ScRhIn5 in P4/mmm by r2SCAN+D3(BJ)-ATM -> calculated band gap 0.0 eV
CaTl2I4 in C2/m, at 3 GPa by DFT-HSE06 -> calculated band gap 3.2 eV
ordered Cs1.5Rb0.5N3Br in P4 by DFT-HSE06 -> calculated band gap 5.2 eV
epsilon-indium(II) selenide, -3% uniaxial strain along [0001], other dimensions held by HSE06+D3 -> calculated band gap 1.0 eV [measured: unstrained InSe (P-6m2): band gap 1.31 eV (4 K, near-band-edge photoluminescence peak)]
AgCuO2 in C2/m by HSEsol+SOC (remark: doubtful) -> calculated band gap 0.7 eV
Ca4SeSF4 in Cmmm by PBE0 -> calculated band gap 4.7 eV
Mg3Pt4Zn in I4/mmm by DFT-HSE06 -> calculated band gap 0.0 eV
AgInTe2O8 in C2/m, -1.5% biaxial strain in the (001) plane by r2SCANh -> calculated band gap 1.3 eV
PdPtF6 in R-3, +1% uniaxial strain along [0001], other dimensions held by r2SCAN+SOC -> calculated band gap 0.0 eV
YAlN2 in P3m1, -1.5% biaxial strain in the (10-10) plane, other dimensions held by DD-RSH-CAM -> calculated band gap 3.2 eV
ordered Sn0.25Si0.75 in P3m1, on the lattice of GeSi3 by HISS+SOC -> calculated band gap 0.0 eV
Hf4C2SbP in P-6m2 by r2SCAN-L -> calculated band gap 0.0 eV